Crystal; Space group; Case; Theory; Result; experimental value
ZnSeO₄·H₂O; C2/c; -; DFT (r2SCAN); atomic volume 10.7 Å3/atom; -
LiTaWO₆; P4̄2₁m; ion: Li, by: vacancy, directions: 1; r²SCAN (on a learned potential's structures, which DFT didn't relax again where its forces were small, with any size correction from that potential's own relaxations); Li vacancy migration barrier 0.45 eV; -
NaUOsO₆; P2₁; -; DFT (r2SCAN); energy of the lowest non-ferromagnetic order relative to the ferromagnetic state -90 meV per magnetic atom; -
CuCdV₂O₆; Immm; -; DFT (r2SCAN); "ρ_calc 6.25 g/cc; energy relative to competing phases 95 meV atom⁻¹; cohesive energy (E_coh) 5.11 eV/atom; N(EF) 0.26 per eV per atom"; -
Na3TaSe2S2; Fmm2; -; r²SCAN+rVV10; magnetization M 0.00 μB per atom; -
CrVCl₄; C2/c; element: V; PBEsol+U+V; "average U value from linear response theory 5.39 eV; linear-response inter-site V averaged over the ligands 0.23 eV; d character of the VBM (PBEsol+U+V) 39 %"; -
Ba₃InSe₄Cl; I4/mcm; -; DFT (r2SCAN); magnetization M 0.00 μB per atom; -
(NH₄)₂CsCr(O₂)₄; I4̄2m; -; DFT (r2SCAN); "ρ_calc 2.84 g/cc; energy relative to competing phases 487 meV atom⁻¹; cohesive energy (E_coh) 3.48 eV/atom"; -
Zr₆Pt₁₆Si₇; Fm3̄m; compare: mixture; DFT-LDA; "V_LDA 15.26 Å3/atom; LDA-calculated formation enthalpy ΔHf at 0 K -1.022 eV/atom"; -
NaCoGeO4; P2/m; -; DFT (r2SCAN); E_form -1.73 eV/atom; -
Rb₄Pb₃P₄S₁₅; P1; -; DFT (r2SCAN); atomic volume 29.8 Å3/atom; -
CsCoOF; I2₁2₁2₁; -; a learned potential, on a structure that the potential relaxed and DFT didn't; "mean atomic volume of the structure optimised with a machine-learned potential and not with DFT 18.69 Å3/atom; MLIP formation energy (MLIP-relaxed structure, no DFT relaxation) -1.821 eV/atom; energy relative to competing phases from a machine-learning potential, on a geometry optimized with the potential but not with DFT 227 meV atom⁻¹"; -
MnFeO₂; Pmc2₁; -; r²SCAN+U; "maximum on-site magnetic moment 4.01 Bohr magnetons; magnetization 0.23 T; energy of the lowest non-ferromagnetic order relative to the ferromagnetic state -118 meV per magnetic atom"; -
YCu₃Ga₄O₁₂; Im3̄; -; DFT (r2SCAN); magnetization M 0.00 μB per atom; -
Mn3FeGaS6; P63; -; hybrid DFT (HSE06); atomic volume 23.1 Å3/atom; -
Sr₂ZnTl; Fm3̄m; -; DFT (r2SCAN); atomic volume 31.6 Å3/atom; -
CrOBr; Pmmn; -; r²SCAN+U+rVV10; "transport spin polarization for the optimal current direction 0.0 %; largest altermagnetic band splitting 0.00 eV; average AM spin splitting 0.000 eV"; -
V₃O₅; Cc; -; r²SCAN+U; atomic volume 10.0 Å3/atom; V3O5 (C2/c): volume 10.17 Å³/atom (diffraction)
B₄C; Cm; -; DFT (r2SCAN); atomic volume 7.2 Å3/atom; -
Cs₂AgAuBr₆; Fm3̄m; -; r²SCAN+rVV10; magnetization M 0.00 μB per atom; -
In₂TeO₆; P321; -; DD-r²SCANH with spin-orbit coupling; DD-r²SCANH Eg(min. direct) − Eg(fundamental) 0.00 eV; -
RbAgBi₂Se₄; R3̄m; -; r²SCAN+rVV10; magnetization M 0.00 μB per atom; -
NaCuZnS₂; P3m1; -; DFT (r2SCAN); atomic volume 18.1 Å3/atom; -
Cs₄Pb₂Sn₃; P2₁; -; DFT (r2SCAN); atomic volume 49.2 Å3/atom; -